Within LDA, B2FeNi (space group Pmc21) (uniaxial [010] strain of -0.8%) is found to have a computed VBM–CBM gap of 0.0 eV.

wurtzite MgTe (space group P63mc) (-3.6% biaxial strain in the (0001) plane) was studied in GW (G₀W₀@PBEsol), where its computed VBM–CBM gap equals 3.6 eV. Experimentally, unstrained MgTe (β, wurtzite, P63mc) has a band gap of 3.49 eV (direct).

Within HSE06, CrMo3N4 (space group C2/m) (ε = +1.5% along [0001], all other strain components zero) is found to have a computed VBM–CBM gap of 0.0 eV.

HfO4Sn (space group Cmmm) was studied in HSE06, where its computed VBM–CBM gap equals 4.0 eV.

O4SiTi (space group Cmmm) was studied in HSE06, where its computed VBM–CBM gap equals 2.7 eV.

AsBr4Cs (space group Cmmm) was studied in r2SCAN, where its computed VBM–CBM gap equals 1.9 eV.

cubic BaTiO3 (space group Pm-3m) (-1% biaxial strain in the (111) plane) was studied in GW (G₀W₀@PBE), where its computed VBM–CBM gap equals 3.0 eV. In experiments on unstrained BaTiO3 (Pm-3m), the band gap is 3.41 eV (thermal gap from high-temperature equilibrium conductivity (above 600 C), conductivity minimum vs PO2).

rock salt ClLi (space group Fm-3m) was studied in GW (G₀W₀@PBE), where its computed VBM–CBM gap equals 9.1 eV. As measured, it has an optical gap of 8.6 eV (lowest absorption peak).

Within SCAN, ordered Mg0.5Zn0.5Se (space group P3m1) is found to have a computed VBM–CBM gap of 2.2 eV.

Ba2InO6Ta (space group P4/mmm) was studied in HSE06@PBE, where its computed VBM–CBM gap equals 2.3 eV.

D03 Fe3Ga (lattice parameters set to Fe3Al values) was studied in RPBE, where its computed VBM–CBM gap equals 0.0 eV.

Within PBEsol, GeO6Ti2 (space group C222) is found to have a computed VBM–CBM gap of 3.8 eV.

Within PBE+D3(BJ), As2Te3 (space group C2/m) is found to have a computed VBM–CBM gap of 0.2 eV. As measured, it has a band gap of 1.0 eV (monoclinic, 0 K).

Within PBE, O2SZn3 (space group Cmc21) ((001)-plane biaxial strain: +1%) is found to have a computed VBM–CBM gap of 1.2 eV.

RuS2 (space group Pnnm) was studied in PBE, where its computed VBM–CBM gap equals 0.7 eV. In experiments on RuS2 (Pa-3), the band gap is 1.3 eV (indirect).

Within PBEsol, BiSe4V (space group P21/m) (input structure in space group P21/m) is found to have a computed VBM–CBM gap of 0.0 eV.

Ruddlesden-Popper Ba2SnO4 (space group I4/mmm) (+3% biaxial strain in the (110) plane) was studied in PBE0@PBE, where its computed VBM–CBM gap equals 4.8 eV.

Be2C (space group Fm-3m) (ε = -2.25% along [111], all other strain components zero) was studied in GW (G₀W₀@PBEsol), where its computed VBM–CBM gap equals 1.9 eV.

SiTa (space group I-4m2) was studied in SCAN, where its computed VBM–CBM gap equals 0.0 eV.

Within HSE06@PBE, BaO6Sb2 (space group P-31m) is found to have a computed VBM–CBM gap of 4.7 eV.

MgO3Ti (space group R3m) was studied in PBEsol+U, where its computed VBM–CBM gap equals 2.2 eV. In experiments on MgO3Ti (geikielite, R-3), the band gap is 3.7 eV.

Ge2Si5C5 (space group P3m1) was studied in LDA, where its computed VBM–CBM gap equals 0.0 eV.

Mg4P2Se (space group P4/mmm) was studied in PBEsol+SOC, where its computed VBM–CBM gap equals 0.0 eV.

Within PBEsol, HfGeSiO6 (space group P2) is found to have a computed VBM–CBM gap of 4.3 eV.